Crystal; Symmetry; Case; Theory; Remark; Result; observed
beta-UO3; P21; -; DFT (PBEsol); -; heat of formation -3.0 eV per atom; formation enthalpy -1220 kJ/mol (β)
Tl3AsSe3; R3m; -; HSE06, corrected for spin-orbit coupling; -; heat of formation -0.3 eV per atom; -
CsNbB2O6; Pmn21; using the r²SCAN-relaxed structure; B3LYP; -; calculated bandgap 5.2 eV; -
Tl3CuNb2Se12; P21/c; -; DFT (LDA); -; "a 9.334 Å; lattice constant b 12.913 Å; lattice constant c 16.519 Å; unit-cell angle β 117.81 degrees"; -
Cs; Fm-3m; -; B3LYP; -; volume 124 Å^3/atom; Cs (Im-3m): volume 110.45 Å³/atom (5 K, diffraction)
Na2Ga2GeS6; Fdd2; -; RPBE; -; volume 26 Å^3/atom; volume 23.31 Å³/atom (293 K, diffraction)
BaCuTeF; P4/nmm; -; vdW-DF2; -; calculated bandgap 1.1 eV; band gap 2.3 eV (P4/nmm, 298 K, bulk)
AuCu3-type uranium trialuminide; -; -; revPBE+D3; -; a 4.197 Å; a = 4.28 Å (L1_2 (AuCu3 type))
Ba3Ta2Se9; P21/c; -; r2SCAN+D3; -; heat of formation -1.5 eV per atom; -
EuPd2Si2; I4/mmm; -; hybrid DFT (HSE06); -; spin magnetic moment μS on the europium atom 6.88 Bohr magnetons; -
cerium tritelluride (CeTe3); Cmcm; -; RPBE; "it relaxed far from the starting structure; in its own antiferromagnetic order"; net spin moment 0.0 Bohr magnetons per atom; -
LiSrAl3N4; P-1; -; r2SCAN+rVV10; -; volume 11 Å^3/atom; -
fluorite-type cobalt disilicide; -; using the r²SCAN-relaxed structure; RPA; from ferromagnetic hcp Co; heat of formation -0.3 eV per atom; formation enthalpy -102.9 kJ/mol
Ta4AlC3; P63/mmc; -; rev-vdW-DF2; the same as without the splitting, since it is a metal in rev-vdW-DF2; maximum phonon frequency at Γ with the non-analytical term correction 679 cm^-1; -
ilmenite-type nickel titanium oxide; -; -; optB86b-vdW; -; volume 10 Å^3/atom; volume 10.11 Å³/atom (diffraction)
Mn3Si; Fm-3m; -; rev-vdW-DF2; -; spin magnetic moment μS on the manganese atom 2.04 Bohr magnetons; ordered moment 0.19 μB (single crystal, for Mn, single-crystal neutron diffraction)
Cs2ZnGe3Se8; P212121; -; DFT (r2SCAN); -; calculated min. direct gap 1.78 eV; band gap 2.31 eV (orthorhombic)
tetragonal TiRh; -; -; DFT (PBEsol); -; volume 14 Å^3/atom; volume 14.60 Å³/atom (diffraction)
Ba2GdInSe5; Cmc21; -; HSE06+D3; -; volume 29 Å^3/atom; volume 29.57 Å³/atom (153 K, diffraction)
spinel Sn3N4; Fd-3m; on the r2SCAN structure; QSGW; -; calculated min. direct gap 2.09 eV; band gap 1.55 eV (γ, spinel)
CsCl-type TmAu; Pm-3m; -; PBE0; -; a 3.537 Å; a = 3.52 Å (diffraction)
3R-silver indium oxide; -; -; HSE06+D3; -; "a 3.255 Å; lattice constant c 18.810 Å"; a = 3.277, c = 18.887 Å (3-layer polytype, powder XRD)
TmAu2; I4/mmm; -; vdW-DF-cx; -; "a 3.640 Å; lattice constant c 8.879 Å"; a = 3.644, c = 8.896 Å (diffraction)
Mn15Si26; I-42d; -; AM05; -; net spin moment 0.0 Bohr magnetons per atom; -
half-Heusler titanium cobalt antimonide; -; -; vdW-DF3-opt2; -; "c33 271 GPa; c44 69.0 GPa; c66 69.0 GPa"; -
molybdenum (Mo); -; -; vdW-DF2; -; volume 17 Å^3/atom; volume 15.57 Å³/atom (diffraction)
CoPS3; C2/m; -; RPBE; it relaxed far from the starting structure; heat of formation -0.2 eV per atom; -
CsPbI2Br; Pnma; -; r2SCAN+D4; -; "a 8.994 Å; lattice constant b 11.646 Å; lattice constant c 8.636 Å"; -
strontium (Sr); Fm-3m; -; revPBE+D3; -; "P-wave velocity 2.73 km s⁻¹; transverse sound velocity vt 1.57 km s⁻¹; Debye characteristic temperature 127 K"; longitudinal speed of sound 2780 m/s (α (Cu type, fcc)), transverse speed of sound 1530 m/s (fcc, 298 K), Debye temperature 147 K (0 K, calorimetric)
rutile MnF2; P42/mnm; -; r2SCAN+D4; without LO-TO splitting; maximum zone-center phonon frequency (no LO-TO splitting) 481 cm^-1; highest zone-centre phonon 480.5 cm⁻¹ (rutile, antiferromagnetic, 5 K, Raman scattering)
zinc blende cadmium(II) selenide; F-43m; -; rVV10; -; "shear modulus of a randomly oriented polycrystal 13.1 GPa; effective isotropic Young modulus Y 36.0 GPa; isotropic Poisson's ratio 0.370; c11 55.9 GPa; c12 41.4 GPa; c13 41.4 GPa"; "CdSe (F-43m): Young's modulus 53 GPa (film, on GaSb (211)B substrate, nanoindentation); CdSe (P63mc): shear modulus 15.3 GPa, Poisson's ratio 0.37"
Tl3TaS4; I-43m; -; HSEsol; -; volume 28 Å^3/atom; volume 28.20 Å³/atom (diffraction)